[LDA] YNbSe4 in I41/a, #88: theoretical band gap = 0.41 eV
[HSE06] PdSn3P4 in Pmm2, #25: theoretical band gap = 0.00 eV
[BLYP] K2BaIrO5 in Immm, #71, under 8 GPa: theoretical band gap = 0.00 eV
[HSE06] PbGeSi4N8 in I-4, #82: theoretical band gap = 3.40 eV
[optPBE-vdW] Mo2TiS2Se4 in P-3m1: theoretical band gap = 0.00 eV
[HSE06] ordered Ge2ZnO2Br1.5Cl0.5 in P1, #1, under 4 GPa: theoretical band gap = 2.98 eV
[HSE06+D3] CO2 in P42/mnm, #136: theoretical band gap = 8.33 eV
[PBEsol+DMFT] ilmenite NiTiO3, under 12 GPa: theoretical band gap = 3.00 eV
[HSE06] ordered PbMg2S0.5Se2.5 in P3m1, #156: theoretical band gap = 1.64 eV
[HSE06] TiRh4Zn2Ge in P4/mmm, +2% biaxial strain in the (001) plane: theoretical band gap = 0.00 eV
[AM05] ScCd2TaO6 in P4/mmm, #123: theoretical band gap = 0.00 eV
[HSE06] ordered In0.5Ga1.5Al2NP3 in Cm, #8, shear strain of +2.4% between the [100] and [010] directions: theoretical band gap = 0.00 eV
[DSH] ScCl3 in Pmmn, #59, keeping the YCl3 lattice: theoretical band gap = 6.23 eV
[HSE06] ordered In0.25Al0.75As0.75P0.25 in Amm2, #38, shear strain of +4.5% between the [100] and [001] directions: theoretical band gap = 1.63 eV
[HSEsol] Cs2HgSe2 in C2/m, #12, biaxially strained by -1.2% in the (001) plane: theoretical band gap = 2.40 eV; vs measured: unstrained Cs2HgSe2 (Pbam): band gap 2.9 eV (powder, diffuse reflectance)
[HSE06] double perovskite Ba2UZnO6, biaxially strained by +1.5% in the (001) plane: theoretical band gap = 3.57 eV